formula, space group, case, expt., theory, remark, result
Ruddlesden–Popper Sr3Ti2O7, I4/mmm, "Sc-for-Ti substitution, sublattice concentration 1/8", -, r²SCAN, -, a 3.927 angstrom; unit-cell parameter c 20.40 angstrom; mean distance between the dopant and its 6 nearest neighbours 2.051 angstrom; ΔV/V (per-atom volumes) 1.520 %
monoclinic Al2 As1 In2 Sb3, Pm, -, -, r²SCAN, -, a 7.209 angstrom; b 4.389 angstrom; unit-cell parameter c 7.655 angstrom
tetragonal C1 Si4, I41/amd, "Ge-for-Si substitution (next to 2 C), sublattice concentration 1/40", -, r²SCAN, -, a 3.527 angstrom; unit-cell parameter c 25.45 angstrom; mean distance between the dopant and its 2 nearest neighbours 2.144 angstrom; ΔV/V (per-atom volumes) 0.432 %
tetragonal Ba2 Mg1 Sr1, P4/mmm, -, -, r²SCAN, -, a 4.391 angstrom; unit-cell parameter c 10.81 angstrom
4Ha-TaSe2, -, "vanadium-for-Ta substitution (site 1 of 3), sublattice concentration 1/12", -, r2SCAN+D3(BJ), "doubtful: the cells may be in different spin or electronic states, so their differences needn't come from the stated change", a 3.450 angstrom; unit-cell parameter c 25.78 angstrom; ΔV/V (per-atom volumes) 0.645 %
trigonal Pt2 S5 Se1 Ti1, P3m1, "In-for-Pt substitution (site 2 of 2), 7.14% In substitution", -, r2SCAN+D3(BJ), -, a 3.536 angstrom; unit-cell parameter c 16.15 angstrom; mean distance between the dopant and its 6 nearest neighbours 2.568 angstrom; ΔV/V (per-atom volumes) 0.070 %
Co3Al, Fm-3m, "Cu substituting for Co (next to 4 Al and 4 Co), 1 in 24", -, r²SCAN, -, a 5.664 angstrom; mean distance between the dopant and its 8 nearest neighbours 2.482 angstrom; ΔV/V (per-atom volumes) 0.483 %
monoclinic Ge3 N8 Si1 Sn2, Pm, -, -, r²SCAN, -, a 8.159 angstrom; b 3.163 angstrom; unit-cell parameter c 8.187 angstrom
orthorhombic ordered Cd0.25Zn0.75O, Pmm2, -, -, r²SCAN, -, a 3.299 angstrom; b 6.680 angstrom; unit-cell parameter c 4.673 angstrom
orthorhombic Nb1 Sn1 Ti2, Ama2, -, -, r²SCAN, -, a 5.298 angstrom; b 7.440 angstrom; unit-cell parameter c 7.358 angstrom
tetragonal C2 Hf1 N2 Ti3, P4mm, "vanadium-for-Ti substitution (site 1 of 3), sublattice concentration 1/12", -, r²SCAN, -, a 3.101 angstrom; unit-cell parameter c 8.685 angstrom; mean distance between the dopant and its 6 nearest neighbours 2.198 angstrom; ΔV/V (per-atom volumes) -0.168 %
trigonal Ga2 Ge1 O6 Zn1, P-3m1, -, -, r²SCAN, -, a 3.017 angstrom; unit-cell parameter c 14.24 angstrom
cubic O7 Pt2 Tl2, Fd-3m, "Pb-for-Tl substitution, sublattice concentration 1/8", -, r²SCAN, -, a 10.21 angstrom; mean distance between the dopant and its 8 nearest neighbours 2.446 angstrom; ΔV/V (per-atom volumes) 0.778 %
tetragonal As3 Ga2 In2 P1, P-4m2, "Cd-for-Ga substitution, sublattice concentration 1/8", -, r²SCAN, -, a 4.128 angstrom; unit-cell parameter c 11.82 angstrom; mean distance between the dopant and its 4 nearest neighbours 2.605 angstrom; ΔV/V (per-atom volumes) 1.148 %
hexagonal Mo2 N3 Zr1, P63/mcm, -, -, r²SCAN, -, a 5.070 angstrom; unit-cell parameter c 5.764 angstrom
tetragonal H5 Pt1 Rb3, P4/mbm, -, -, HSE06, -, a 7.806 angstrom; unit-cell parameter c 5.983 angstrom
trigonal Al5 Ga1, P-3m1, -, -, r²SCAN, -, a 2.831 angstrom; unit-cell parameter c 13.87 angstrom; theoretical density 3.530 g/cm³; average nearest-neighbor distance 2.824 angstrom; minimum interatomic distance 2.821 angstrom
orthorhombic In1 N6 Sc3 Y2, Pmmm, "Si-for-In substitution, sublattice concentration 1/4", -, r²SCAN, -, a 3.314 angstrom; b 4.629 angstrom; unit-cell parameter c 9.933 angstrom; mean distance between the dopant and its 6 nearest neighbours 2.195 angstrom; ΔV/V (per-atom volumes) -0.266 %
orthorhombic Cd1 Pb3 Se1 Te3, Amm2, -, -, HSE06, -, a 4.433 angstrom; b 8.882 angstrom; unit-cell parameter c 13.06 angstrom; theoretical density 7.725 g/cm³; average nearest-neighbor distance 2.974 angstrom; minimum interatomic distance 2.724 angstrom
tetragonal Hf1 Zn3 Zr4, P4/mmm, "W-for-Zr substitution (next to 4 Hf, 4 Zn and 4 Zr), sublattice concentration 1/16", -, PBEsol, -, a 3.135 angstrom; unit-cell parameter c 15.21 angstrom; mean distance between the dopant and its 12 nearest neighbours 2.950 angstrom; ΔV/V (per-atom volumes) -1.309 %
monoclinic N6 Ta1 Ti2 Zr3, C2/m, -, -, r²SCAN, -, a 5.444 angstrom; b 9.429 angstrom; unit-cell parameter c 5.429 angstrom; theoretical density 8.018 g/cm³; average nearest-neighbor distance 2.188 angstrom; conventional-cell β 109.5 deg
Pt7In3, P-1, -, -, r²SCAN, -, a 4.078 angstrom; b 5.726 angstrom; unit-cell parameter c 7.550 angstrom
cubic Co1 Ge1 V1, F-43m, -, -, r²SCAN, -, a 5.469 angstrom
orthorhombic Ga1 Ir2 Y5, Fmmm, "Sn-for-Ga substitution, sublattice concentration 1/4", -, r²SCAN, -, a 10.90 angstrom; b 10.90 angstrom; unit-cell parameter c 13.36 angstrom; mean distance between the dopant and its 10 nearest neighbours 3.303 angstrom; ΔV/V (per-atom volumes) 0.978 %
monoclinic Mo2 S6 Ti1, Cm, "Bi-for-Mo substitution (site 2 of 2), sublattice concentration 1/6", -, r2SCAN+D3(BJ), -, a 12.18 angstrom; b 3.297 angstrom; unit-cell parameter c 9.736 angstrom; mean distance between the dopant and its 6 nearest neighbours 2.676 angstrom; ΔV/V (per-atom volumes) 5.146 %
UAl2, Fd-3m, "Sr substituting for U, 1 in 8", -, PBEsol, -, a 7.689 angstrom; mean distance between the dopant and its 16 nearest neighbours 3.279 angstrom; ΔV/V (per-atom volumes) 2.975 %
triclinic O8 P2 W1, P-1, "H-for-O substitution (site 4 of 6), sublattice concentration 1/32", -, r2SCAN+rVV10, -, a 5.200 angstrom; b 6.893 angstrom; unit-cell parameter c 8.135 angstrom; mean distance between the dopant and its 2 nearest neighbours 1.736 angstrom; ΔV/V (per-atom volumes) 1.084 %
rhombohedral Al8 Ca1 Y3, R3m, -, -, r²SCAN, -, a 5.572 angstrom; unit-cell parameter c 27.28 angstrom
CaGeO3 wollastonite, P-1, "In substituting for Ca (site 3 of 3), 1 in 6", -, r²SCAN, -, a 7.303 angstrom; b 7.544 angstrom; unit-cell parameter c 8.147 angstrom; mean distance between the dopant and its 6 nearest neighbours 2.377 angstrom; ΔV/V (per-atom volumes) 0.208 %
cubic Co2 Fe1 Ga1, Fm-3m, "Sn-for-Co substitution, sublattice concentration 1/16", -, r²SCAN, -, a 5.759 angstrom; mean distance between the dopant and its 8 nearest neighbours 2.650 angstrom; ΔV/V (per-atom volumes) 4.731 %
cubic Ba1 Ge12 Pt4, Im-3, -, "a = 8.693 Å (powder, 295 K, Guinier X-ray diffraction)", r²SCAN, -, a 8.718 angstrom
tetragonal Ge2 La1 Ni1 Zn1, I-4m2, "Au-for-Zn substitution, sublattice concentration 1/5", -, r²SCAN, -, a 4.207 angstrom; unit-cell parameter c 10.38 angstrom; mean distance between the dopant and its 4 nearest neighbours 2.530 angstrom; ΔV/V (per-atom volumes) 1.042 %